{"compound": "TaGe2", "space_group": "P6222", "system": "(0001) surface, 17.9 Å film", "method": "r2SCAN", "surface energy [J/m²]": 1.84}
{"compound": "BeNi(110) surface", "space_group": "Pm3̄m", "system": "d_slab = 5.5 Å", "method": "SevenNet-l3i5 (machine-learned potential)", "surface energy [J/m²]": 2.22}
{"compound": "In₉Al₂GaAs₁₂", "space_group": "Cm", "method": "PBE+D3(BJ)", "remark": "doubtful: the cell isn't fully relaxed", "energy of formation [eV per atom]": -0.20}
{"compound": "NbMo(110) surface", "space_group": "I4₁/amd", "system": "d_slab = 6.7 Å", "method": "LDA", "surface energy [J/m²]": 3.01}
{"compound": "Na₃SbSeS₃", "space_group": "R3m", "system": "substitutional Mo impurity at the Sb site, on 1 of 4 sublattice sites", "method": "r2SCAN", "net spin moment of the cell [μB]": 1}
{"compound": "InGaSbAs", "space_group": "P3m1", "method": "r2SCAN", "density of states within about 0.4 eV of the Fermi level [states/eV per atom]": 0.091}
{"compound": "BaPtSi3", "space_group": "I4mm", "system": "neutral Si vacancy (5-fold site), 25-atom cell", "method": "r2SCAN", "density of states within about 0.4 eV of the Fermi level [states/eV per atom]": 0.309}
{"compound": "2H-WS2", "space_group": "P63/mmc", "method": "r2SCAN+D3(BJ)", "volume [Å³ per atom]": 18.0, "measured": "volume = 17.68 Å³/atom (diffraction)"}
{"compound": "MoGeSi", "space_group": "Pmn2₁", "method": "PET-OMat-S (machine-learned potential)", "energy of formation [eV per atom]": -0.24}
{"compound": "ZrTa₂Si₆", "space_group": "C222", "method": "vdW-DF", "density of states within about 0.4 eV of the Fermi level [states/eV per atom]": 0.256}
{"compound": "W₂MoGeSi₅", "space_group": "Fmm2", "method": "LDA", "lattice constant a [Å]": 4.524, "lattice constant b [Å]": 13.59, "lattice constant c [Å]": 7.832}
{"compound": "MoW₂C₃", "space_group": "R32", "method": "r2SCAN", "remark": "doubtful: it includes the strain energy of another functional's geometry", "energy of mixing from WC and MoC in the P-6m2 structure [meV/atom]": -0.181}
{"compound": "SnSSe", "space_group": "C2/m", "method": "HSE06@PBE", "computed band gap [eV]": 1.36, "measured": "SnSSe (alloy, P-3m1): band gap = 1.59 eV (nanostructure, diffuse reflectance)"}
{"compound": "rutile TiO₂(100) surface", "system": "d_slab = 4.6 Å", "method": "PBEsol", "electron affinity [eV]": 4.72, "measured": "TiO2 (rutile, P42/mnm): electron affinity = 4 eV (single crystal, derived from Au barrier height, assuming effective mass 9 m0, Au Schottky barrier)"}
{"compound": "HfZrCN", "space_group": "R3m", "method": "r2SCAN", "density of states within about 0.4 eV of the Fermi level [states/eV per atom]": 0.223}
{"compound": "Cs₂GeCS", "space_group": "P6̄m2", "method": "PBEsol", "energy of formation [eV per atom]": 0.31}
{"compound": "Ti₃Co₃Ge₂Si", "space_group": "P3", "system": "substitutional Ga impurity at the Ge site (next to 6 Co and 3 Ti), on 1 of 6 sublattice sites", "method": "r2SCAN+SOC", "density of states within about 0.4 eV of the Fermi level [states/eV per atom]": 0.646}
{"compound": "Sn2Ge2Se3Te", "space_group": "Pm", "method": "PBE0@PBE", "computed smallest direct gap [eV]": 1.438}
{"compound": "Mn3InC", "space_group": "Pm-3m", "method": "PBEsol", "volume [Å³ per atom]": 11.5}
{"compound": "ordered Hf₀.₅Ti₀.₅C(010) surface", "space_group": "Pmmn", "system": "d_slab = 6.8 Å", "method": "PET-OMAD-S (machine-learned potential)", "surface energy [J/m²]": 1.90}
{"compound": "LuIn₂GaO₆", "space_group": "R3", "system": "neutral interstitial Lu, pure-element reservoirs, 40-atom supercell", "method": "PBE+D4", "remark": "doubtful: it includes the strain energy of another functional's geometry", "defect formation energy [eV]": 0.19}
{"compound": "B20 NiSi(001) surface", "space_group": "P2₁3", "system": "d_slab = 6.7 Å", "method": "LDA", "remark": "doubtful: it includes the strain energy of another functional's geometry", "surface energy [J/m²]": 1.21}
{"compound": "Cs₂PtI₆", "space_group": "Fm3̄m", "system": "substitutional In impurity at the Pt site, on 1 of 4 sublattice sites", "method": "r2SCAN", "remark": "doubtful", "net spin moment of the cell [μB]": 0.000, "largest spin moment on one atom [μB]": 0.000}
{"compound": "hexagonal GdCl₃(0001) surface", "system": "d_slab = 4.1 Å", "method": "PBE", "largest spin moment on one atom [μB]": 6.773}